With LDA, we obtain for NdZn2Si2 [I4/mmm] (at 2 gigapascals) a DOS within ~0.2 eV of EF of 2.585 states/eV per atom, a spin polarisation of the electronic states near the Fermi level of 82.44 % and a maximum local spin moment of 3.279 μ_B.

Calculations on ordered SrHf0.5Ti0.5O3 [P4/mmm] (at 9 gigapascals) with revPBE yield an average volume per atom of 12.8 A^3/atom.

With PBE, we obtain for H2FeSeO5 [C2/c] (remark: doubtful: the gap is so narrow that the bands may be crossed or inverted) a calculated band gap Eg of 0.14 eV.

Calculations on ordered Hf0.5Ti0.5VO4 [Cmm2] with PBEsol yield a net magnetization of 0.17 μB per atom.

With SevenNet-l3i5 (machine-learned potential), we obtain for ordered Cd0.5Hg0.25Zn0.25Te [P3m1] (30% unlike-species pairs, P3m1 ordering) a B0 of 36 GPa.

With GFN1-xTB (tight binding), we obtain for Ga7AlN2P6 [R3m] an average volume per atom of 20.1 A^3/atom.

Calculations on marcasite-type RuP2 (under uniaxial strain of +3% in the [100] direction, other dimensions fixed) with HSE06@PBE yield a calculated minimum vertical band gap of 1.627 eV.

With PBE+D3(BJ), we obtain for CuC5N3H4S [P21] (at 2 gigapascals) an average volume per atom of 10.4 A^3/atom. Experiment gives CuC5N3H4S (P21) at ambient pressure a volume of 12.08 Å³/atom (293 K, diffraction).